Simulation summary

Calculations on rhombohedral HgZnSTe in R3m with GGA-PBE yield a unit-cell parameter a of 4.309 Å, a c-axis length of 20.91 Å, a density ρ of 6.306 g/cc, a mean nearest-neighbour (NN) spacing of 2.491 Å, a smallest first-neighbour distance of tellurium of 2.654 Å and a longest center-to-vertex distance in the Te coordination polyhedron of 2.831 Å. Calculations on rhombohedral strontium nitride chloride in R-3m ((0001) in-plane biaxial strain of -1%) with CHGNet 0.3.0+D3(BJ) (machine-learned potential) yield an atomic volume of 22.2 Å3/atom. In experiments on unstrained Sr2NCl (R-3m), the volume is 22.81 Å³/atom (diffraction). Calculations on tetragonal InGa<sub>2</sub>PAs<sub>2</sub> in I-4m2 with LDA yield an electron effective mass of 0.03 m_e. With EAM (force field), we obtain for CuAl2 in P-3m1 (on the lattice of NiAl2) (remark: doubtful: it relaxed to a cell whose proportions differ from the given one's by over 8%; without LO-TO splitting) a highest Γ-point phonon frequency of 282 1/cm. With rev-vdW-DF2, we obtain for trigonal tungsten molybdenum tantalum sulfide (WMoTa<sub>2</sub>S<sub>8</sub>) in P3m1 (pressurized to 2 GPa) an atomic volume of 17.9 Å3/atom. With MACE-MPA-0 (machine-learned potential), we obtain for rhombohedral hafnium vanadium nitride (Hf<sub>3</sub>V<sub>2</sub>N<sub>5</sub>) in R-3m (+3% strain applied along the [0001] axis) an atomic volume of 10.6 Å3/atom. Calculations on a 2D sheet of Sb<sub>2</sub>SeTe<sub>2</sub> (strained +1.2% along both in-plane axes) with PET-MAD-S 1.6 (machine-learned potential) yield a strain energy of 2.018 meV per atom and an average in-plane stress σ<sub>2D</sub> (+ tensile, − compressive) of 0.855 N/m. With WC, we obtain for V2Se5 in I4/mmm an atomic volume of 34.0 Å3/atom. Calculations on orthorhombic barium metatitanate with r²SCAN yield an atomic volume of 13.1 Å3/atom. In experiments on BaTiO3 (Amm2), the volume is 12.87 Å³/atom (diffraction). With LDA, we obtain for wurtzite indium monophosphide in P6<sub>3</sub>mc a G<sub>VRH</sub> of 33.43 GPa, a modulus of elasticity (Hill average) of 86.63 GPa, an elastic tensor component C<sub>11</sub> of 118.9 GPa, an elastic tensor component C<sub>12</sub> of 51.88 GPa and an elastic tensor component C<sub>13</sub> of 39.16 GPa. Experiment gives InP (F-43m) a shear modulus of 34 GPa and a Young's modulus of 89 GPa. With r²SCAN, we obtain for cubic boron antimonide in F-43m an electron effective mass of 0.33 m_e. With PBE0@PBE, we obtain for tetragonal germanium(IV) oxide in P4<sub>3</sub>2<sub>1</sub>2 a computed band gap of 6.08 eV. In experiments on GeO2 (rutile, P42/mnm), the band gap is 4.68 eV (10 K, optical absorption).